- Tl3CuNb2Se12 (P21/c): vdW-DF3-opt2 unit-cell edge length a 9.535 Å, b-axis length 13.229 Å, c-axis lattice parameter 16.918 Å, β angle 117.80 °
- Cr2AlC MAX phase (P63/mmc): vdW-DF-cx unit-cell edge length a 2.823 Å, c-axis lattice parameter 12.632 Å; vs measured: a = 2.86, c = 12.82 Å (H phase)
- Mg2Pb (Fm-3m): BEEF-vdW unit-cell edge length a 6.992 Å; vs measured: a = 6.8 Å (CaF2 type)
- 413 MAX phase AlTi4N3: PBE+D3 unit-cell edge length a 2.960 Å, c-axis lattice parameter 23.202 Å; vs measured: a = 2.988 Å (powder, X-ray diffraction)
- IrSn2 (Fm-3m): MS2 unit-cell edge length a 6.382 Å; vs measured: a = 6.34 Å (cF12)
- Ru3Sn7 (Im-3m): r2SCAN unit-cell edge length a 9.397 Å; vs measured: a = 9.351 Å (Ir3Sn7 type (D8f))
- BaSnS2 (P21/c): PBE+D3 unit-cell edge length a 6.085 Å, b-axis length 12.079 Å, c-axis lattice parameter 6.226 Å, β angle 96.84 °; vs measured: a = 6.092, b = 12.162, c = 6.246 Å (monoclinic, P21/c setting, powder XRD, on the paper's own axes)
- galena (PbS) (Fm-3m): vdW-DF-cx unit-cell edge length a 5.916 Å; vs measured: a = 5.936 Å (halite, 298 K)